Calculated properties

Within HSE06, delta-MoN in P63mc is found to have a net magnetization of 0.00 μB per atom.
brownmillerite Co2O5Sr2 in Ima2, #46 was studied in rev-vdW-DF2, where its net magnetization equals 0.13 μB per atom.
Within LAK, CoB in Pnma (remark: in its own antiferromagnetic order) is found to have a net magnetization of 0.00 μB per atom.
La3Si2 in P4/mbm, #127 was studied in HSE06, where its net magnetization equals 0.16 μB per atom.
Within RPBE, hexagonal Laves phase Fe2Nb is found to have a net magnetization of 0.37 μB per atom.
C15 CePt2 was studied in revPBE+D3, where its net magnetization equals 0.24 μB per atom.
Within PBE+D3, orthorhombic CuLiO4V (remark: in its own antiferromagnetic order) is found to have a net magnetization of 0.00 μB per atom. Experimentally, it has a saturation moment per atom of 0.1643 μB (single crystal, in a saturating field, along c, 1.3 K, pulsed-field magnetisation).
Within rVV10, infinite-layer LaNiO2 (remark: in its own antiferromagnetic order) is found to have a net magnetization of 0.00 μB per atom.
Within rev-vdW-DF2, cubic perovskite BaIrO3 is found to have a net magnetization of 0.00 μB per atom. Measurements on BaIrO3 (C2/m) find a net moment of 0.006 μB/atom (a weak ferromagnet's, saturated only at 20 T, at 5 K).
Within HSE06+D3, C15 Co2Ta (remark: in its own antiferromagnetic order) is found to have a net magnetization of 0.00 μB per atom.
Within revTPSS, Th3P4-type Nd3Te4 (remark: 4f moments left out) is found to have a net magnetization of 0.00 μB per atom.
Within revPBE+D3, Cs in Im-3m, #229 is found to have a net magnetization of 0.00 μB per atom.